First-principles data

Crystal; Space group; System; observed; Method; Remark; Result
NbSe₂Br₂ (001); C2/m; -; -; band alignment in G0W0 (on r²SCAN's bands); -; "E_vac − E_VBM at the G0W0 level 6.13 eV; electron affinity χ of the lowest-energy surface from G_0W_0 4.11 eV"
In₄AsP₃ (1.7 µm, 1e15 cm⁻³ doping); -; -; -; band-to-band tunnelling in the simulated diode, from HSE06-matched PBE bands; -; log10 tunnel current at BV -7.52 A/cm²
+2% strained Ni₃Zn/Cu/Ni(111) surface at 150 °C; -; -; -; PBE; -; "lowest energy of exchange with the subsurface layer -0.28 eV; ΔE for CO adsorption -2.31 eV; C–O stretching mode of atop-bound CO 2033 cm-1; Θ_CO 0.50 ML"
NaThHf2Pd5; P4/nmm; -; -; r²SCAN+rVV10; -; heat of formation -0.63 eV per atom
TbPtIn intermetallic; P6̄2m; -; -; r2SCAN meta-GGA; 4f moments left out; magnetization M 0.00 Bohr magnetons per atom
ruthenium boride Ru₂B₃; P6₃/mmc; -; volume = 9.36 Å³/atom (diffraction); r2SCAN meta-GGA; -; volume 9.3 A^3/atom
HF with O=C(O)C(F)F, 275 °C, 15000 Pa; -; -; -; B3LYP-D3(BJ); the pressure is the additive's, beside 1,000 Pa of HF; TS energy of the additive-assisted pathway on oxide 0.24 eV
yttrium zirconium silicide YZrSi₂; Pmmn; -; -; r2SCAN meta-GGA; -; "ρ 5.01 g/cm³; E_compound − E_competing phases 60 meV per atom; cohesive energy E_c 5.67 eV per atom; DOS at the Fermi level 0.47 per eV per atom"
NaCl-type lanthanum nitride (100); -; -; -; r²SCAN+rVV10; -; IP 3.02 eV
niobium technetium rhodium arsenide Nb₂TcRhAs₂; P2₁/m; (210) face; -; PET-MAD, on structures that it relaxed and DFT didn't; on (210), with the saddle 0.40 eV below the gas; N₂ dissociation barrier starting from the gas-phase molecule, with energies and relaxed structures from a machine-learned interatomic potential 0.00 eV
thortveitite-type calcium pyroarsenate; C2/m; -; -; HISS; -; "band gap calculated with HISS 6.79 eV; calculated E_g^dir − E_g (HISS) 0.00 eV"
Hf₂ReOs intermetallic; Fm3̄m; (111) face; -; r2SCAN meta-GGA; -; E_surf 3.16 J/m²
La₂C₂O; P4/nmm; -; -; r²SCAN+rVV10; -; "γ (most stable face and termination) 0.68 J/m²; WF of the most easily formed facet in its most stable termination 2.78 eV"
Cs3ScICl5; P21/m; -; -; HSE06 hybrid DFT; -; calculated E_g (direct) 4.73 eV
Na₂HgCl₄ (sodium tetrachloromercurate(II)); Pbam; S atom occupying a Cl lattice site (S_Cl); -; r²SCAN+rVV10, against HSE06's band edges; -; "donor CTL below the CB minimum 2.37 eV; height of the impurity acceptor level above the valence-band edge 1.30 eV; deepest defect transition level, from the nearer of the VBM and CBM 1.30 eV"
niobium selenide Nb₂Se; P4/nmm; -; -; optB86b-vdW; -; "ρ 7.75 g/cm³; E_compound − E_competing phases 9 meV per atom; DOS at the Fermi level 0.66 per eV per atom"